Computed values

| compound | space group | case | method | remark | result | experiment |
|---|---|---|---|---|---|---|
| monoclinic BaGa$_{2}$O$_{4}$ | Cc, No. 9 | holes | r²SCAN with spin–orbit coupling | The holes are so heavy that they may hop rather than move in bands, which the calculation assumes | maximum power factor divided by relaxation time at 300 K 9.2 ×10¹⁰ W/(m K² s); maximum power factor divided by relaxation time at 600 K 10 ×10¹⁰ W/(m K² s); maximum power factor divided by relaxation time at 900 K 10 ×10¹⁰ W/(m K² s) | - |
| BaWTeO5F2 | P21/c | electrons | r²SCAN with spin–orbit coupling | The electrons are so heavy that they may hop rather than move in bands, which the calculation assumes | Seebeck coefficient at 900 K and a carrier concentration of 1e+18 cm⁻³ -782 μV K⁻¹; Seebeck coefficient at 900 K and a carrier concentration of 1e+19 cm⁻³ -584 μV K⁻¹; Seebeck coefficient at 900 K and a carrier concentration of 1e+20 cm⁻³ -386 μV K⁻¹; Seebeck coefficient at 900 K and a carrier concentration of 1e+21 cm⁻³ -194 μV K⁻¹ | - |
| monoclinic Mg$_{4}$SiS$_{6}$ | Cc, No. 9 | - | r²SCAN | - | wavenumber ν̃ of the most intense IR line 336 cm-1; maximum IR mode intensity 402 km/mol; summed IR intensity ΣI_IR 4676 km/mol; max. polar LO freq. 591 cm-1 | - |
| monoclinic HfTiS$_{6}$ | Pm, No. 6 | holes | r²SCAN with spin–orbit coupling | The undoped crystal's own electrons and holes change the coefficient by 10 μV/K or more up to 10¹⁹ per cm³ at 900 K, and the second set's often at heavier doping and lower temperature too. Those values hang on the gap, and on giving electrons and holes the same relaxation time. r2SCAN usually makes a gap too narrow. HSE06 gives these bands a gap of 1.46 eV | Seebeck coefficient at 600 K and a carrier concentration of 1e+18 cm⁻³ 665 μV K⁻¹; Seebeck coefficient at 600 K and a carrier concentration of 1e+19 cm⁻³ 472 μV K⁻¹; Seebeck coefficient at 600 K and a carrier concentration of 1e+20 cm⁻³ 279 μV K⁻¹; Seebeck coefficient at 600 K and a carrier concentration of 1e+21 cm⁻³ 117 μV K⁻¹ | - |
| tetragonal Ag$_{2}$GaBO$_{4}$ | I$\bar{4}$, No. 82 | - | r²SCAN | - | clamped-ion dielectric permittivity ε(∞) 4.51; ionic contribution to the dielectric constant 6.57; n 2.12; linear birefringence 0.035; normal-incidence reflectance below the band gap 0.129; optical polarizability 11.6 Å³ per formula unit | - |
| La3Ga5ZrO14 | P321 | - | r²SCAN | signs depend on the cell's orientation | SHG coefficient d$_{11}$ -2.05 pm/V | - |
| BaPdAs | P-6m2 | - | r²SCAN | - | Tc with μ* = 0.10 1.3 K; Tc with μ* = 0.16 0.37 K | - |
| trigonal FeGaTeO$_{6}$ | P$\bar{3}$1c, No. 163 | - | r²SCAN+U and HSE06 | - | wavenumber ν̃ of the most intense IR line 512 cm-1; maximum IR mode intensity 1829 km/mol; summed IR intensity ΣI_IR 8122 km/mol; max. polar LO freq. 755 cm-1 | - |
| cubic Ru$_{2}$TiSi | Fm$\bar{3}$m, No. 225 | holes | HSE06 with spin–orbit coupling | - | Seebeck coefficient at 600 K and a carrier concentration of 1e+18 cm⁻³ 495 μV K⁻¹; Seebeck coefficient at 600 K and a carrier concentration of 1e+19 cm⁻³ 303 μV K⁻¹; Seebeck coefficient at 600 K and a carrier concentration of 1e+20 cm⁻³ 134 μV K⁻¹ | - |
| tetragonal BaSrMg$_{2}$Si$_{2}$ | P4mm, No. 99 | - | r²SCAN | - | u$_{rms}$,∥c(Ba, 298 K) 0.101 Å; u$_{rms}$,⊥c(Ba, 298 K) 0.102 Å; u$_{rms}$,∥c(Sr, 298 K) 0.116 Å; u$_{rms}$,⊥c(Sr, 298 K) 0.110 Å; u$_{rms}$,∥c(Mg, 298 K) 0.104 Å; u$_{rms}$,⊥c(Mg, 298 K) 0.099 Å | - |
| foordite (SnNb$_{2}$O$_{6}$) | - | - | r²SCAN | - | gravimetric heat capacity (T = 300 K) 0.439 kJ/(kg K) | - |
| Bi12SiO20 | I23 | - | r²SCAN | - | largest linear electro-optic coefficient 2.55 pm/V; maximum electro-optic figure of merit n³r 30.5 pm/V; largest electro-optic n³r normalised to the permittivity along the field 0.59 pm/V; n 2.288 | refractive index 2.53 (at 633 nm) |
| monoclinic GaAl$_{2}$N$_{3}$ | Cm, No. 8 | n-type carriers | HSE06 with spin–orbit coupling | - | Seebeck coefficient at 300 K and a carrier concentration of 1e+18 cm⁻³ -329 μV K⁻¹; Seebeck coefficient at 300 K and a carrier concentration of 1e+19 cm⁻³ -148 μV K⁻¹; Seebeck coefficient at 300 K and a carrier concentration of 1e+20 cm⁻³ -40 μV K⁻¹ | - |
| tetragonal Pt$_{4}$SeS$_{3}$ | P$\bar{4}$m2, No. 115 | - | r²SCAN | - | C$_{11}$ 202 GPa; C$_{12}$ 55.7 GPa; C$_{13}$ 122 GPa; C$_{33}$ 309 GPa; C$_{44}$ 25.3 GPa; C$_{66}$ 10.9 GPa | - |
| Dy3SbO3 | C2/m | - | r²SCAN | - | max. polar LO freq. 585 cm-1 | - |
| PtSnSe4 | P2/m | at 300 K | r²SCAN+rVV10 | - | phonon thermal conductivity 13 W/(m K); isotopically pure κ$_{ph}$ 14 W/(m K); lattice thermal conductivity at a crystallite size of 100 nm 7.6 W/(m K); lattice thermal diffusivity 8.1 mm²/s; C$_{V}$/V 1.66 MJ/(m³ K); specific-heat-weighted anharmonic phonon linewidth in percent of frequency 0.72 | - |